Simulation summary

DFT-r2SCAN run on orthorhombic GeSe, 2D sheet, thickness of 3 layers finished: CBM depth below vacuum = 3.59 eV [measured: GeSe (Pnma): electron affinity 4.27 eV (ionisation energy less the band gap)]
r2SCAN+D4 run on ordered GaTe0.5Se0.5 (#164), 2D sheet, thickness of 3 layers (remark: doubtful) finished: CBM depth below vacuum = 4.08 eV
rev-vdW-DF2 run on WMoS2Se2 (#6), 2D sheet, number of layers: 1 (remark: doubtful) finished: CBM depth below vacuum = 4.47 eV
DFT-PBEsol run on SnGeSSe (R3m), (11-20) surface, 4.0 Å film finished: CBM depth below vacuum = 3.77 eV
DFT-PBE run on hexagonal InN (11-20), 7.2 Å thin film finished: CBM depth below vacuum = 4.83 eV [measured: InN (P63mc): electron affinity 5.8 eV (approximate value)]
LDA+U run on CrMn2O6 (#64), 2D sheet, thickness of 2 layers finished: CBM depth below vacuum = 7.76 eV
DFT-HSE06 run on Pt6TeSe10S, 2D sheet (remark: doubtful) finished: CBM depth below vacuum = 4.08 eV
DFT-PBEsol run on GeSi2N4 (0 1 0) (#11), 7.4 Å thin film finished: CBM depth below vacuum = 4.81 eV
optB88-vdW run on LuF3 (P-3c1), (0001) surface, 6.8 Å film finished: CBM depth below vacuum = 2.32 eV
DFT-PBEsol run on beta-Si3N4 (0001), 5.9 Å thin film finished: CBM depth below vacuum = 4.04 eV [measured: Si3N4 (amorphous): electron affinity 2.1 eV]
DFT-r2SCAN run on MgTe (1 1 0) (#216), 4.6 Å thin film finished: CBM depth below vacuum = 2.75 eV
r2SCAN+rVV10 run on W2Mo2S5Se3 (#8), 2D sheet, thickness of 2 layers (remark: doubtful) finished: CBM depth below vacuum = 3.79 eV
PBE+D3(BJ) run on CdZn4S4Te (11-20) (#160), 4.0 Å thin film finished: CBM depth below vacuum = 3.09 eV
DFT-r2SCAN run on K2PtF6 (P-3m1), (10-10) surface, 5.1 Å film finished: CBM depth below vacuum = 3.17 eV
rev-vdW-DF2 run on SnPtS2TeSe, 2D sheet finished: CBM depth below vacuum = 4.71 eV
optB88-vdW run on GaAl2As3 (11-20) (#156), 4.0 Å thin film finished: CBM depth below vacuum = 3.66 eV
PBE+D4 run on BiAlS3 (#156), 2D sheet, number of layers: 1 (remark: doubtful) finished: CBM depth below vacuum = 3.64 eV
DFT-PBE run on ordered Mg0.5Zn0.5Cl2, Cu substituting for Zn in a sheet, 25% Cu doping finished: CBM depth below vacuum = 6.65 eV
DFT (LDA) run on HfSiO4 (0 1 0) (#65), 9.8 Å thin film finished: CBM depth below vacuum = 6.17 eV
DFT (LDA) run on 1T-HfSe2 (#164), 2D sheet, thickness of 3 layers finished: CBM depth below vacuum = 5.36 eV
DFT-PBEsol run on BP (R-3m), (11-20) surface, 8.1 Å film finished: CBM depth below vacuum = 5.10 eV
r2SCAN+rVV10 run on litharge (PbO), 2D sheet, thickness of 3 layers finished: CBM depth below vacuum = 2.41 eV
DFT-PBE run on baddeleyite-type NbNO (0 0 1), 5.1 Å thin film finished: CBM depth below vacuum = 5.07 eV
DFT (LDA) run on AgLiCl2 (10-10) (#166), 8.6 Å thin film finished: CBM depth below vacuum = 4.33 eV
PW91 run on TiGeO4 (Cmmm), (010) surface, 12.9 Å film finished: CBM depth below vacuum = 6.45 eV
HSE06@PBE run on ordered CsCl0.5Br0.5 (10-10) (#166), 8.9 Å thin film finished: CBM depth below vacuum = 1.75 eV
DFT-HSE06 run on Cd2SeTe (P3m1), (11-20) surface, 6.8 Å film finished: CBM depth below vacuum = 3.71 eV
DFT-PBEsol run on γ-TeO2 (0 1 0) (#19), 7.7 Å thin film finished: CBM depth below vacuum = 2.96 eV
DFT-PBEsol run on laurionite-type HPbOBr (1 0 0), 3.6 Å thin film finished: CBM depth below vacuum = 3.36 eV
DFT-PBEsol run on wurtzite CdO (11-20), 5.5 Å thin film finished: CBM depth below vacuum = 4.95 eV
DFT-PBE run on Ag4WO4 (0 0 1) (#139), 9.7 Å thin film finished: CBM depth below vacuum = 3.83 eV
PBE0@PBE run on α-GeS, 2D sheet, thickness of 4 layers finished: CBM depth below vacuum = 3.01 eV [measured: GeS (Pnma): electron affinity 4.11 eV (photoemission ionisation energy minus band gap)]